DFT results

PET-OMat-S (machine-learned potential) predicts that trigonal Al1 As3 Ga1 In1 (P3m1, no. 156) has a V/N of 25.6 Å³/atom.

As measured, CoAs2 (P21/c) has a volume of 15.42 Å³/atom (diffraction). PBEsol predicts that clinosafflorite (cobalt diarsenide) has a V/N of 15.0 Å³/atom.

PBEsol gives monoclinic As1 Br3 P2 Zn6 (P2, no. 3) a V/N of 21.3 Å³/atom.

SevenNet-l3i5 (machine-learned potential) gives orthorhombic ordered Sn0.25Si0.75 (Pmma, no. 51) a V/N of 23.6 Å³/atom.

PBEsol predicts that monoclinic scandium orthoniobate (ScNbO4) (Pc, no. 7) has a V/N of 10.7 Å³/atom.

PET-OMat-S (machine-learned potential) gives Hf8Zr4AlGa3 (Fmm2) a V/N of 20.9 Å³/atom.

PBEsol predicts that orthorhombic Pd1 Pt3 S4 (Fmmm, no. 69) has a V/N of 18.3 Å³/atom.

PBEsol predicts that Hf2Ti2VN5 (Imm2) has a V/N of 10.1 Å³/atom.

PBEsol gives trigonal Al1 In1 N1 Sb1 (P3m1, no. 156) a V/N of 21.4 Å³/atom.

PET-MAD-S 1.6 (machine-learned potential) predicts that WGeSi (C2/m) has a V/N of 14.2 Å³/atom.

PBEsol gives tetragonal O4 Ta1 V1 (I41md, no. 109) a V/N of 10.9 Å³/atom.

PBE+D3(BJ) predicts that cubic Ag1 Ba2 Sb1 (Fm-3m, no. 225) has a V/N of 35.0 Å³/atom.

PBE predicts that orthorhombic Ge2 Si4 Ta2 Ti1 (C222, no. 21) has a V/N of 15.1 Å³/atom.

Measurements on Au (Fm-3m) find a volume of 16.88 Å³/atom (293 K, diffraction). PBE predicts that fcc gold has a V/N of 17.9 Å³/atom.

PET-OMat-S (machine-learned potential) gives monoclinic Hf1 Se2 Sn1 Te2 (C2, no. 5) a V/N of 37.8 Å³/atom.

MACE-MPA-0 (machine-learned potential) predicts that orthorhombic B2 Co1 Ni3 (Fmm2, no. 42) has a V/N of 8.8 Å³/atom.

PBE predicts that ScGaAl2SiO8 (Cm) has a V/N of 10.7 Å³/atom.

PBEsol predicts that W3Ge2Si4 (C2/m) has a V/N of 13.9 Å³/atom.

As measured, Cu1 Se2 Tl1 (I-42d) has a volume of 24.81 Å³/atom (diffraction). PBEsol gives tetragonal Cu1 Se2 Tl1 (I-42d, no. 122) a V/N of 25.2 Å³/atom.

PBEsol predicts that trigonal Ge1 Si5 (P3m1, no. 156) has a V/N of 20.4 Å³/atom.

PET-OMat-S (machine-learned potential) predicts that SnGe3Si8 (P1) has a V/N of 22.2 Å³/atom.

LDA predicts that In2Ga2As2BiSb (Pm) has a V/N of 28.4 Å³/atom.

MACE-MPA-0+D3(BJ) (machine-learned potential) predicts that tetragonal La1 O8 Si2 Ta1 (I-4m2, no. 119) has a V/N of 11.9 Å³/atom.

PBE gives monoclinic C1 Hf3 N3 Zr1 (Cm, no. 8) a V/N of 12.1 Å³/atom.